Computed values

Compound  Symmetry  System  Functional  Remark  Result  experiment
fcc CoH  -  -  LDA (VWN)  -  electronic density of states near the Fermi level (within about 0.4 eV) 0.715 states/eV per atom; DOS spin polarization near E_F -54.88 %; largest atomic spin magnetic moment 1.150 Bohr magnetons  ordered moment = 1.3 μB (powder, for Co)
B27 TiSi (100) surface  -  16.3 Å film  DFT-PBE  -  calculated E_g 0.0 eV  bulk TiSi (Pnma): band gap = 0 eV (metallic, no gap)
AuCu  Pmmn  -  MACE-MPA-0 (machine-learned potential)  -  V/N 15 A^3/atom  AuCu (P4/mmm): volume = 14.39 Å³/atom (diffraction)
Ba2SrHfTi2O9  Cmmm  -  MACE-MPA-0 (machine-learned potential)  -  V/N 13 A^3/atom  -
Zn₂SSe  R3m  neutral sulfur antisite on the selenium site (S_Se), 28-atom cell  PBE0@PBE  -  calculated max. energy gap near E_F 3.333 eV; calculated E_LUMO − E_HOMO 3.333 eV  -
W₂Se₃Te  P2₁/m  two-dimensional crystal, 2 layers  PBE+D3(BJ)  -  ionisation energy 4.4 eV  -
TiP-type HfP  P6₃/mmc  carbon atom occupying a phosphorus lattice site (C_P) (site 2 of 2), 1 in 16  DFT-r2SCAN  -  ΔE_sub 0.9 eV  -
VMoCo₂Si₂  P-4m2  neutral cobalt antisite on the vanadium site (Co_V), 24-atom cell  DFT-PBE  -  net magnetic moment of the simulation cell (spin only) 2.614 Bohr magnetons; largest atomic spin magnetic moment 1.734 Bohr magnetons  -
rutile VO2  P42/mnm  (100) surface, 9.1 Å film  DFT-PBE  -  specific surface energy 0.6 J m⁻²  -
HfZrSi₄ (100) surface  Pmma  7.3 Å film  DFT-PBE  -  workfunction 4.3 eV  -
Na₃Li₃Sb₂ (11-20) surface  P3m1  10.1 Å film  HSE06@PBE  -  calculated E_g 1.3 eV  -
delafossite CuInO₂  R-3m  -  DFT-PBE  -  V/N 14 A^3/atom  volume = 13.60 Å³/atom (diffraction)
Be₄NiSi  F-43m  germanium atom occupying a silicon lattice site (Ge_Si), 1 in 8  PET-MAD-S 1.6 (machine-learned potential)  -  ΔE_sub 0.6 eV  -
FeNiB₂  I-4m2  copper atom occupying a nickel lattice site (Cu_Ni), 25% Cu  DFT-r2SCAN  -  electronic density of states near the Fermi level (within about 0.4 eV) 0.417 states/eV per atom; DOS spin polarization near E_F -3.23 %; net magnetic moment of the simulation cell (spin only) 5.67 Bohr magnetons; largest atomic spin magnetic moment 1.412 Bohr magnetons  -
D022-TiGa₃ (100) surface  I4/mmm  7.5 Å film  DFT (LDA)  doubtful: it includes the strain energy of another functional's geometry  specific surface energy 1.8 J m⁻²  -
dhcp La  P63/mmc  (0001) surface, 21.2 Å film  CHGNet 0.3.0 (machine-learned potential)  -  specific surface energy 0.4 J m⁻²  -